Computed values

Calculations on hawleyite (CdS) with SCAN0 yield a calculated smallest direct gap of 2.983 eV. In experiments on it, the band gap is 2.42 eV (sphalerite, 298 K). Calculations on Ta₂Zr₂Ru (I4/mmm) with LDA yield a calculated band gap of 0.00 eV. Calculations on GaInAsSb (P3m1) (biaxially strained by +1.5% in the (112̄0) plane) with r2SCAN yield a volume of 29.3 Å³ per atom. With MACE-MPA-0 (machine-learned potential), we obtain for CaYPd₄Zn₂ (P6̄m2) a shear modulus (Hill average) of 29.50 GPa, a Young's modulus (Hill average) of 77.07 GPa, an elastic constant C11 of 125.5 GPa, an elastic constant C12 of 61.89 GPa, an elastic constant C13 of 41.86 GPa and an elastic constant C33 of 79.32 GPa. With HSE06, we obtain for Ru₂Al₃ (I4/mmm) (+1% axial strain in the [100] direction) a density of states within about 0.2 eV of the Fermi level of 0.183 states/eV per atom, an energy relative to the unstrained cell of 1.263 meV/atom and a uniaxial stress, positive in tension of 3.001 GPa. With PBEsol, we obtain for SrCaSn₂O₆ (Imm2) (remark: doubtful) a hole mass (harmonic mean over directions) of 1.901 m_e. Calculations on CuGaSe₂ (P4̄m2) with r2SCAN yield a volume of 21.8 Å³ per atom. As measured, CuGaSe2 (I-42d) has a volume of 21.76 Å³/atom (293 K, diffraction). Calculations on Mg3HgZn2S2Se4 (P1) with HSE06 yield an energy of mixing from Mg2ZnSSe2 and Hg2ZnSSe2 in the Imm2 structure of 0.760 meV/atom.